{"compound": "orthorhombic tridymite (SiO2)", "space_group": "C2221", "measured": "SiO2 (P42/mnm): optical gap = 8.75 eV (single crystal, 290 K, optical absorption threshold)", "method": "HSEsol", "calculated smallest direct gap [eV]": 7.328}
{"compound": "rock-salt AlN", "measured": "bulk modulus = 221 GPa (rock-salt, high-pressure phase, zero-pressure value, energy-dispersive XRD)", "method": "PET-OMAD-S (machine-learned potential)", "bulk modulus [GPa]": 252}
{"compound": "Cr3Fe2(100) surface", "space_group": "C2/m", "system": "17.1 Å slab", "method": "LDA", "density of states within about 0.2 eV of the Fermi level [states/eV per atom]": 1.335, "spin polarisation near the Fermi level [%]": 5.95, "largest spin moment on one atom [μB]": 1.409}
{"compound": "ordered In0.5Ga0.375Al0.125N", "space_group": "P3m1", "system": "Sn dopant on an In site (site 2 of 4), substituted fraction x = 1/12", "method": "MACE-MPA-0 (machine-learned potential)", "substitution energy [eV]": 0.21}
{"compound": "Li2ZrF6", "space_group": "P-31m", "system": "neutral Li vacancy, 27-atom cell", "method": "TPSS", "net spin moment of the cell [μB]": 1, "largest spin moment on one atom [μB]": 0.083}
{"compound": "Ta2WMo2", "space_group": "Fmmm", "system": "(010) surface, 9.1 Å film", "method": "GGA-PBEsol", "mean distance to the nearest neighbour [Å]": 2.702, "distance between the film's outermost nuclei [Å]": 6.909, "shortest distance between two atoms [Å]": 2.674}
{"compound": "InGa2N3(010) surface", "space_group": "Cm", "system": "5.0 Å slab", "method": "PBE+D3(BJ)", "remark": "doubtful: it includes the strain energy of another functional's geometry", "surface energy [J/m²]": 1.85}
{"compound": "Y2AgAuTi4O12", "space_group": "Pm", "method": "MACE-MPA-0 (machine-learned potential)", "bulk modulus [GPa]": 127}
{"compound": "Ru2Cl3Br3", "space_group": "Amm2", "system": "neutral Br vacancy (site 2 of 2), 32-atom cell", "method": "rev-vdW-DF2", "remark": "doubtful", "density of states within about 0.4 eV of the Fermi level [states/eV per atom]": 0.599}
{"compound": "CdTe", "space_group": "P3m1", "system": "neutral Te vacancy, cadmium-rich, 36 atoms/cell", "method": "PBEsol+D3(BJ)", "remark": "doubtful: it includes the strain energy of another functional's geometry", "formation energy [eV]": 2.35}
{"compound": "ordered K0.5Rb0.5Mg2AsS", "space_group": "C222", "method": "PET-MAD-S 1.6 (machine-learned potential)", "highest zone-centre vibration of the computed cell [cm⁻¹]": 406.5, "energy of mixing from RbMg2AsS and KMg2AsS in the I-4m2 structure [meV/atom]": 1.984}
{"compound": "SnGeSi", "space_group": "P3m1", "system": "(11-20) surface, 8.3 Å film, hydrogen-capped", "method": "r²SCAN", "remark": "doubtful: it includes the strain energy of another functional's geometry", "surface energy relative to the bulk and H2 molecules [J/m²]": 0.243}